Computed values

| crystal | symmetry | case | experiment | functional | bulk modulus [GPa] |
|---|---|---|---|---|---|
| ScTaGe2Te2 | P4mm | - | - | PET-OMat-S (machine-learned potential) | 84 |
| monoclinic indium(II) selenide | - | - | bulk modulus 44 GPa (equation-of-state fit) | rev-vdW-DF2 | 25 |
| cubic FePd3 | Pm-3m | on the lattice of Ni3Fe | FePd3 (atomically ordered cubic (Cu3Au type), Pm-3m): bulk modulus 183 GPa (high-pressure powder neutron diffraction) | DFT (PBE) | 587 |
| Sc2Ti2S7 | C2/m | - | - | MACE-MPA-0 (machine-learned potential) | 44 |
| Al2PAs | P3m1 | on the lattice of Ga2PAs | - | DFT (PBE) | 73 |
| Ni2InAs | Pmn21 | - | - | PET-OMat-S (machine-learned potential) | 110 |
| orthorhombic Al2As5Ga2In | Imm2 | - | - | SevenNet-l3i5 (machine-learned potential) | 59 |
| trigonal ordered BiTe0.5Se0.5 | P3m1 | - | - | PET-OMat-S+D3(BJ) (machine-learned potential) | 42 |